First-principles data

SCAN+rVV10 run on TiPt4S4Se6 (P3m1) (remark: doubtful: it includes the strain energy of another functional's geometry) finished: energy of formation = -0.70 eV per atom
HSE06 hybrid DFT run on MgCdCoAs2O8 (P1, No. 1), +1.6% biaxial strain in the (001) plane finished: largest spin moment on one atom = 2.737 μB
r2SCAN meta-GGA run on Sr2Au3AlGe4 (P-4m2, No. 115), +1.6% uniaxial strain along [001], other dimensions held finished: mean distance to the nearest neighbour = 2.764 Å, shortest distance from Al to its first shell of neighbours = 2.671 Å, longest distance from Al to its first shell of neighbours = 2.671 Å
DFT-LDA run on VMnCoNi (Pmmm) finished: energy of formation = -0.20 eV per atom
r2SCAN+rVV10 run on Fe5Si (P-3m1, No. 164) (remark: doubtful) finished: volume = 11.4 Å³ per atom
PET-OMat-S (machine-learned potential) run on MnFe2Si3 (Cmmm, No. 65) finished: shear modulus (Hill average) = 91.18 GPa, Young's modulus (Hill average) = 232.3 GPa, Poisson's ratio (Hill average) = 0.274, longitudinal speed of sound in a polycrystal = 7.477 km/s, transverse speed of sound in a polycrystal = 4.173 km/s, elastic Debye temperature = 584.4 K
TASK run on TiCr2S6 (C2/m, No. 12) finished: net moment = 0.48 μB per atom
PET-MAD-S 1.6 (machine-learned potential) run on ZrTa2Ti3Sn3 (Amm2, No. 38) finished: energy of formation = -0.20 eV per atom
DFT-LDA run on sulfur (P3221, No. 154), +3% biaxial strain in the (11-20) plane (remark: doubtful: it relaxed to a cell whose proportions differ from the given one's by over 8%) finished: volume = 22.1 Å³ per atom [lab value: unstrained S (Fddd): volume = 25.32 Å³/atom (diffraction)]
rev-vdW-DF2 run on GeSi9C2 (P3m1) finished: energy of formation = 0.57 eV per atom
DFT (PBEsol) run on Fe4RhGa5 (P4/mmm, No. 123) finished: volume = 12.0 Å³ per atom
WC run on AgInSeTe (R3m, No. 160), +2.4% biaxial strain in the (0001) plane finished: density of states within about 0.2 eV of the Fermi level = 0.283 states/eV per atom
DFT (PBEsol) run on Ti3WRu3Co (P4mm, No. 99) finished: net moment = 0.20 μB per atom
HSE06 hybrid DFT run on Ag2ZnSiO4 (Pc) finished: theoretical band gap = 2.24 eV
HSE06 hybrid DFT run on Fe7Ni (Pmmm) finished: bulk modulus = 142 GPa
r2SCAN+rVV10 run on PdSiSe3 (C2/m, No. 12), +2% uniaxial strain along [100] finished: volume = 24.2 Å³ per atom
DFT (PBEsol) run on BaAgGa2 (Cmcm, No. 63) finished: lowest optical phonon at the zone centre (negative if imaginary) = 55.00 cm⁻¹
r2SCAN+D3(BJ) run on NbW3Se7Te (P3m1, No. 156), -3% uniaxial strain along [1-100] finished: mean transverse strain = 0.690 %
DFT (PBEsol) run on Ca3CdO (Pm-3m, No. 221) (remark: doubtful) finished: shear modulus (Hill average) = 32.46 GPa, Young's modulus (Hill average) = 80.22 GPa, elastic constant C11 = 78.34 GPa, elastic constant C12 = 36.70 GPa, Poisson's ratio (Hill average) = 0.236, longitudinal speed of sound in a polycrystal = 5.056 km/s
r2SCAN+D4 run on In2AlAs2Sb (P-3m1, No. 164), -1.5% biaxial strain in the (0001) plane finished: volume = 22.4 Å³ per atom
r2SCAN meta-GGA run on ordered In2Se0.5S0.5 (Amm2, No. 38) finished: volume = 25.8 Å³ per atom
PET-OMat-S (machine-learned potential) run on Ti2NbTe4 (C2/m, No. 12) finished: volume = 24.4 Å³ per atom
rSCAN run on Ta3Co4Ge4 (Immm, No. 71) (remark: doubtful: it includes the strain energy of another functional's geometry) finished: energy of formation = -0.24 eV per atom
r2SCAN meta-GGA run on Sr2NiAuAl4 (Amm2, No. 38), -3% biaxial strain in the (001) plane, other dimensions held finished: mean distance to the nearest neighbour = 2.604 Å, shortest distance from Al to its first shell of neighbours = 2.394 Å, longest distance from Al to its first shell of neighbours = 2.949 Å
DFT (PBEsol) run on CrMnAl (I4mm, No. 107) finished: elastic constant C13 = 147.8 GPa, elastic constant C33 = 310.0 GPa, elastic constant C44 = 154.9 GPa, Poisson's ratio (Hill average) = 0.230, longitudinal speed of sound in a polycrystal = 7.948 km/s, transverse speed of sound in a polycrystal = 4.707 km/s
MACE-MPA-0 (machine-learned potential) run on Ni3CoSn3 (Cm, No. 8) finished: lowest optical phonon at the zone centre (negative if imaginary) = 67.97 cm⁻¹
MS2 run on CaPd5AlGa (Cmmm) finished: density of states within about 0.4 eV of the Fermi level = 0.340 states/eV per atom
PET-MAD-S 1.6 (machine-learned potential) run on TaW2B4 (Immm) finished: energy of formation = -0.53 eV per atom
r2SCAN meta-GGA run on Sc6Bi2SbTe3 (C2/m, No. 12) finished: volume = 26.1 Å³ per atom
PET-OMat-S (machine-learned potential) run on Cr6FeNi5 (Immm, No. 71) finished: lowest optical phonon at the zone centre (negative if imaginary) = -58.40 cm⁻¹
HSEsol run on Fe4Ir2GaSn (P-4m2) finished: net moment = 1.55 μB per atom
DFT (PBEsol) run on HfTiMn3Ge4 (Fmm2, No. 42) finished: volume = 14.4 Å³ per atom